| formula | symmetry | system | method | remark | mean atomic volume [A^3/atom] | observed |
|---|---|---|---|---|---|---|
| RuOs3Si4 | Im-3m | - | PET-OMAD-S (machine-learned potential) | - | 13 | - |
| ordered Sc₀.₅Al₀.₅N | P3m1, No. 156 | - | PET-OMAD-S (machine-learned potential) | - | 12 | - |
| ordered CdSe₀.₅S₀.₅ | P4̄m2, No. 115 | - | DFT-PBEsol | - | 26 | - |
| GaSrGeH | P3m1, No. 156 | (0001) in-plane biaxial strain of +2% | DFT-PBEsol | - | 19 | - |
| ordered Cd₀.₅Zn₀.₅Te | R3m, No. 160 | - | DFT-PBE | - | 33 | - |
| wurtzite AlN | P6₃mc, No. 186 | pressure: 20 GPa | DFT-PBEsol | - | 10 | AlN (P63mc) at ambient pressure: volume = 10.43 Å³/atom (diffraction) |
| MoTaCAs | P3m1, No. 156 | - | AM05 | - | 13 | - |
| tetragonal YC₂ | - | - | DFT-PBE | - | 14 | volume = 13.95 Å³/atom (diffraction) |
| half-Heusler PtMgSb | F4̄3m, No. 216 | - | DFT-PBEsol | - | 21 | - |
| cubic ScN | - | - | DFT-PBEsol | - | 11 | volume = 10.94 Å³/atom (diffraction) |
| Pd | Fm3̄m, No. 225 | - | EAM (force field) | - | 15 | volume = 14.75 Å³/atom (diffraction) |
| MoRu₂ intermetallic | I4/mmm, No. 139 | - | DFT-PBEsol | - | 14 | - |
| Zr₂VN₃ (zirconium vanadium nitride) | P3̄m1, No. 164 | - | DFT-PBEsol | doubtful | 11 | - |
| BN | P-6m2 | -1.5% biaxial strain in the (0001) plane | rev-vdW-DF2 | - | 9 | unstrained BN (F-43m): volume = 5.91 Å³/atom (diffraction) |
| CaCuO2 | P4/mmm | at 20 GPa | DFT-r2SCAN | - | 10 | - |
| InAuAgSn intermetallic | P3m1, No. 156 | - | DFT-r2SCAN | - | 23 | - |
| ordered NaI₀.₅Cl₀.₅ | P4/mmm, No. 123 | - | DFT-PBEsol | - | 28 | - |
| rock-salt TiN | Fm3̄m, No. 225 | - | DFT-r2SCAN | - | 10 | volume = 9.51 Å³/atom (diffraction) |
| KTaO₃ (potassium tantalum oxide) | Pm3̄m, No. 221 | pressure: 4 GPa | DFT-PBEsol | - | 12 | KTaO3 (Pm-3m) at ambient pressure: volume = 12.69 Å³/atom (298 K, diffraction) |
| Janus SnSSe | - | - | PBEsol+D3(BJ) | - | 22 | - |
| GaAl2As2Sb | I-4m2 | - | DFT-r2SCAN | - | 25 | - |
| Rb₃As (rubidium arsenide) | P6₃/mmc, No. 194 | - | PET-OMAD-S (machine-learned potential) | - | 42 | - |
| fluorite CaF₂ | - | (111) in-plane biaxial strain of -1% | DFT-PBEsol | - | 13 | unstrained CaF2 (Fm-3m): volume = 13.59 Å³/atom (diffraction) |
| HfSc₃N₄ (hafnium scandium nitride) | Pm3̄m, No. 221 | - | PET-OMAD-S (machine-learned potential) | - | 11 | - |
| TaWMoN₃ (tantalum tungsten molybdenum nitride) | P3m1, No. 156 | - | SevenNet-0 (machine-learned potential) | - | 11 | - |
| CdS (cadmium sulfide) | Cmc2₁, No. 36 | - | DFT-PBE | - | 26 | CdS (F-43m): volume = 24.81 Å³/atom (diffraction) |
| alpha-AlF₃ | - | - | PBEsol+D3(BJ) | - | 10 | volume = 10.90 Å³/atom (diffraction) |
| stishovite (SiO2) | P42/mnm | - | DFT (LDA) | - | 8 | volume = 7.75 Å³/atom (diffraction) |
| Pt₅GaP (platinum gallium phosphide) | P4/mmm, No. 123 | - | DFT-PBEsol | - | 15 | - |
| Au2Bi | Fd-3m | - | DFT-PBE | - | 22 | volume = 20.87 Å³/atom (diffraction) |
| CoAs (cobalt arsenide) | P6₃/mmc, No. 194 | - | DFT-PBEsol | - | 13 | CoAs (Cmcm): volume = 13.43 Å³/atom (diffraction) |
| ScGa₂AlN₄ (scandium gallium aluminum nitride) | P4̄m2, No. 115 | - | DFT-PBEsol | - | 12 | - |